Calculated properties

crystal	symmetry	method	formation enthalpy [eV per atom]	lab value
Nb₃V₃O₁₃	Cm	r2SCAN	-2.8	-
L12 FePt3	Pm-3m	r2SCAN	-0.3	formation enthalpy -82.78 kJ/mol (high-temperature direct synthesis calorimetry)
YGe	Pnma	PBE	-0.9	-
CaMg₃Cd₂P₄	P-3m1	r2SCAN	-0.8	-
Sc₆NiSnTe	P-6	PBE	-0.6	-
Mg₂Co₃Si	R-3m	r2SCAN	-0.2	-
Fe₅Co₈Al₃	Pm-3m	r2SCAN	-0.4	-
ZnMnF₆	R-3	PBE	-2.3	-